## Fe6IrSi (space group R-3m, #166), lattice fixed to that of Fe6IrGa
hybrid DFT (HSE06) results
net magnetic moment: 2.38 μB/atom

## LiNbRhGa (space group F-43m)
hybrid DFT (HSE06) results
Poisson's ratio (Hill average): 0.279
longitudinal speed of sound in a polycrystal: 5.987 km/s
transverse speed of sound in a polycrystal: 3.314 km/s
elastic Debye temperature: 455.7 K

## Ni3Pt7 (space group C2/m, #12), FM spin arrangement
BEEF-vdW results
remark: doubtful: it includes the strain energy of another functional's geometry
formation energy: -0.05 eV/atom
experimental value: Pt0.7Ni0.3 (alloy, Fm-3m): formation enthalpy = -7.238 kJ/mol (298 K, solid solution, from solid Pt and Ni)

## Hg4MnSe4Te (space group I-4, #82)
PET-OMat-S (machine-learned potential) results
lowest optical phonon at the zone centre (negative if imaginary): 20.15 cm⁻¹

## CaAgBr4 (space group I4/mcm)
SevenNet-l3i5 (machine-learned potential) results
volume: 30.0 Å³/atom

## MoN2Nb (space group P-6m2, #187)
DFT-PBEsol results
density of states within about 0.2 eV of the Fermi level: 0.439 states/eV per atom
mean Fermi velocity: 4.989 10⁵ m/s
shear modulus (Hill average): 201.0 GPa
Young's modulus (Hill average): 507.6 GPa
elastic constant C11: 616.6 GPa
elastic constant C12: 187.2 GPa

## Ta (space group Fd-3m)
hybrid DFT (HSE06) results
calculated band gap: 0.00 eV
experimental value: Ta (Im-3m): band gap = 0 eV (a metal, no gap)

## BaCuSO6 (space group P312)
MACE-MPA-0 (machine-learned potential) results
bulk modulus: 86 GPa